Formula & Space group & System & Functional & Computed band gap [eV] & lab value \\
\hline
orthorhombic AsSO4F3 & P212121 & - & HSE06+D3 & 5.41 & - \\
monoclinic SnZn15O16 & Cm & - & B3LYP & 2.19 & - \\
orthorhombic Hf2BN & Cmcm & - & HSE06 hybrid DFT & 0.00 & - \\
monoclinic Be5Cd24GeSe30 & C2 & - & HSEsol & 0.99 & - \\
YAB (YAB) & - & - & QSGW & 10.42 & optical gap 7.29 eV (vacuum-ultraviolet transmission cutoff) \\
Zn3MoN4 & Pmn21 & - & HSE06 hybrid DFT & 3.28 & - \\
monoclinic Cu15AgBa16O24 & Cm & - & r²SCANh & 3.07 & - \\
rhombohedral Ge3As2Se6 & R-3m & - & HSE06 hybrid DFT & 0.60 & - \\
Zn2SiO4 & Pbca & - & r2SCAN meta-GGA & 3.35 & Zn2SiO4 (willemite, R-3): band gap 5.4 eV \\
cubic Ga6Sr4O12Se & I-43m & - & HSE06 hybrid DFT & 3.53 & - \\
bcc sulfur hexafluoride & - & - & HSE06 hybrid DFT & 8.58 & - \\
TlSe-type thallium indium disulfide & - & - & DD-RSH-CAM with spin-orbit coupling & 1.51 & TlInS2 (layered, C2/c): band gap 2.28 eV (fundamental absorption edge) \\
Ti6CN5 & C2/m & - & r2SCAN meta-GGA & 0.00 & - \\
orthorhombic AlGaP2S8 & P222 & - & HSE06 hybrid DFT & 3.71 & - \\
trigonal Bi2Mg2Ca & P-3m1 & - & DD-r²SCANH with spin-orbit coupling & 0.85 & - \\
chalcopyrite CuTlS2 & I-42d & - & r2SCAN meta-GGA & 0.00 & - \\
Bi2MgTiO6 & Pc & - & HSE06 hybrid DFT & 3.73 & - \\
triclinic lanthanum tantalum oxynitride & P1 & - & HSE06 hybrid DFT & 2.27 & LaTaON2 (phase not stated): optical gap 2.0 eV (powder, diffuse reflectance onset) \\
YSbO4 & P-1 & - & HSE06 hybrid DFT & 4.35 & - \\
Ti3Ge & P42/n & no spin & r²SCAN+rVV10 & 0.00 & - \\
cubic InGd3O6 & Ia-3 & - & HSE06 hybrid DFT & 3.64 & - \\
monoclinic Al4CdAs4S & Cm & - & HSE06 hybrid DFT & 2.38 & - \\
Sr3AgSn3 & C2/m & - & DFT (PBEsol) & 0.00 & - \\
cubic In7Ni3 & Im-3m & - & HSE06 hybrid DFT & 0.00 & - \\